| Crystal | Symmetry | System | Method | Volume per atom [Å³ per atom] | lab value |
|---|---|---|---|---|---|
| tetragonal Hf₂Ir₂Zn | P4/mbm | - | r2SCAN meta-GGA | 17.9 | - |
| hexagonal Al₃Cu₂IrZr₃ | P6̄2m | under an applied pressure of 12 GPa | GGA-PBEsol | 15.4 | - |
| monoclinic FeSi₂Zr₂ | C2/m | - | HSE06 hybrid DFT | 15.8 | - |
| C7H5As | Pc | - | HSE06+D3 | 13.0 | - |
| In5Ga2N7 | R3m | - | r2SCAN meta-GGA | 14.4 | - |
| monoclinic Ag₂AsCa₃P₃ | Cm | - | r2SCAN meta-GGA | 21.7 | - |
| monoclinic Be₃Cd₅S₇Te | Cm | -3% uniaxial deformation along [010] | MACE-MPA-0 (machine-learned potential) | 21.8 | - |
| rhombohedral CSi₈Sn | R3m | - | PET-OMat-S (machine-learned potential) | 19.6 | - |
| TaTcIrAl | F-43m | - | MS1 | 14.7 | - |
| tetragonal HgIn₃Sr | I4mm | - | HSE06 hybrid DFT | 28.2 | - |
| tetragonal Ge₂Mo | - | - | PET-OMat-S (machine-learned potential) | 15.4 | Ge2Mo (Pnma): volume = 15.65 Å³/atom (diffraction) |
| orthorhombic Ag₂O₄U | Cmmm | - | r2SCAN+D3(BJ) | 16.2 | - |
| tetragonal Co₂GaTa | P4/mmm | - | GGA-PBEsol | 12.8 | Co2GaTa (Fm-3m): volume = 12.99 Å³/atom (diffraction) |
| cubic PtW₃ | Pm3̄n | - | HSE06 hybrid DFT | 15.6 | - |
| hexagonal MnPPd | P6̄2m | parallel spin alignment | AM05 | 13.2 | - |
| monoclinic AgCu₂Pt | P2/c | -1% (001) biaxial strain | r2SCAN meta-GGA | 14.0 | - |